Ag2TeBr6 [R-3, No. 148], R3 order with 33% unlike pairs; SevenNet-l3i5 (machine-learned potential) (remark: doubtful: it includes the strain energy of another functional's geometry); energy relative to the R-3 ordering with 67% unlike pairs: 153.8 meV atom⁻¹
barium calcium manganese oxide (BaCaMnO4) [I4mm, No. 107], +0.5% uniaxial strain along [001]; PBEsol; highest spin moment of any atom: 2.363 μB; ΔE vs. the undeformed cell: 0.099 meV atom⁻¹; longitudinal stress in uniaxial tension (+) or compression (−): 0.477 GPa
mercury oxide (HgO) [P6_3mc, No. 186]; LDA (remark: doubtful); reflectivity at 589 nm: 25.66 %; RI at 589 nm: 2.681; extinction coefficient at 589 nm: 0.935; RI at 193 nm: 1.759; extinction coefficient at 193 nm: 1.006 [expt.: HgO (Pnma): refractive index = 2.5 (293 K)]
hafnium aluminum germanide (HfAlGe) [Cmcm, No. 63]; PET-OMat-S (machine-learned potential); cell volume per atom: 18.1 A^3/atom
β-Nb2C [P-31m, No. 162], -2% uniaxial strain along [11-20]; r²SCAN; DOS within ~0.2 eV of EF: 0.409 states/eV per atom; ΔE vs. the undeformed cell: 5.790 meV atom⁻¹; longitudinal stress in uniaxial tension (+) or compression (−): -6.372 GPa
Hf2TaS5Te [P3m1, No. 156]; vdW-DF3-opt1; theoretical band gap: 0.00 eV
NbSi5C6 [P-4m2, No. 115]; GFN1-xTB (tight binding) (remark: without LO-TO splitting); top zone-centre optical mode: 758 cm-1
In2B2Al3P7 [R3m]; GFN1-xTB (tight binding); bulk modulus K: 85 GPa
W2Se3Te [P3m1]; PET-OMat-S (machine-learned potential) (remark: doubtful: it includes the strain energy of another functional's geometry); formation energy per atom: -0.40 eV atom⁻¹
SrCoPdO6 [P-31m], +1% uniaxial strain along [0001]; r²SCAN; average lateral strain: -0.234 %
CoNi2 intermetallic [P-3m1, No. 164]; MACE-MPA-0 (machine-learned potential); cell volume per atom: 11.0 A^3/atom
LiAgSO4 [I-4, No. 82]; HSE06+BSE; binding energy Eb of the lowest-energy direct exciton: 1.962 eV; 589 nm refractive index with excitonic contributions included: 1.665
TiMn2Pt [P4/mmm], spins up-up-down-down; r²SCAN (remark: doubtful); energy difference ΔE with respect to the FM-initialised solution: 158.0 meV per Mn atom
Co2PtPd intermetallic [Pmmm, No. 47]; N12; DOS within ~0.2 eV of EF: 1.175 states/eV per atom; Fermi-surface average of vF: 3.042 10⁵ m/s; spin polarisation near the Fermi level: -71.26 %; highest spin moment of any atom: 1.752 μB
barium hafnium niobium oxide (Ba2HfNbO6) [Fm-3m, No. 225], +3% biaxial strain in the (111) plane; BLYP; DOS within ~0.2 eV of EF: 0.261 states/eV per atom
Li2ZnBr2I2 [P1, No. 1], -1% uniaxial strain along [010]; HSE06; effective mass of electrons: 0.39 m0
Y8Fe2InGa5 intermetallic [I4/mmm, No. 139], on the lattice of Sc8Fe2InGa5; PBEsol; DOS within ~0.4 eV of EF: 0.552 states/eV per atom
PSF3 [Pmn2_1, No. 31], at 6 GPa; vdW-DF-cx; theoretical band gap: 4.81 eV
Sc2Al2GaN5 [R-3m]; PET-OMat-S (machine-learned potential); lowest zone-centre optic mode frequency (negative when imaginary): 104.7 cm-1
BaCaSbH [P6_3mc, No. 186]; optB88-vdW; formation energy per atom: -0.99 eV atom⁻¹
titanium niobium tin arsenide (TiNbSn2As2) [P4mm, No. 99], +4.5% biaxial strain in the (001) plane, other dimensions held; HSE06; theoretical band gap: 0.00 eV
SrRuAs [P4/nmm]; BEEF-vdW; DOS within ~0.2 eV of EF: 0.628 states/eV per atom
strontium sulfide (SrS3) [Aea2, No. 41], +2.4% biaxial strain in the (001) plane; HSE06; theoretical band gap: 2.20 eV
AlGaB4 [Fmm2]; HSE06; theoretical band gap: 0.00 eV
orthorhombic perovskite MgTiO3; SG4; bulk modulus K: 193 GPa [expt.: MgTiO3 (R-3): bulk modulus = 161 GPa (single crystal, high-pressure single-crystal X-ray diffraction)]
V2Pt2Se5Te3 [P3m1], on the lattice of Ta2Pt2Se5Te3; rVV10 (remark: doubtful: the average over energy may be far from the value at the Fermi level itself, and can even change the other way); DOS within ~0.4 eV of EF: 0.575 states/eV per atom
SnGe3Si6 [R3m]; PBEsol; cell volume per atom: 22.1 A^3/atom
AgC5N6H3 [P2_1/c, No. 14], -1.2% uniaxial strain along [001]; LDA; cell volume per atom: 9.7 A^3/atom [expt.: unstrained AgC5N6H3 (P21/c): volume = 10.72 Å³/atom (273 K, diffraction)]
praseodymium gold oxide (PrAuO3) [R-3c, No. 167]; r²SCAN; DOS within ~0.2 eV of EF: 1.173 states/eV per atom; spin polarisation near the Fermi level: 84.28 %; highest spin moment of any atom: 1.851 μB
Zr3NiGe2Si2 [Pmm2, No. 25], at 15 GPa; r²SCAN; first-shell Ni bond distance (max.): 2.453 angstrom; change in cell volume: -9.473 %
PrNi5 intermetallic [P6/mmm, No. 191], +0.8% biaxial strain in the (0001) plane; PBEsol; mean in-plane stress σ∥ (positive = tensile): 0.002 GPa
Ge4Sn4S2Te5Se [P2/m, No. 10]; SCAN (remark: doubtful: it includes the strain energy of another functional's geometry); formation energy per atom: -0.13 eV atom⁻¹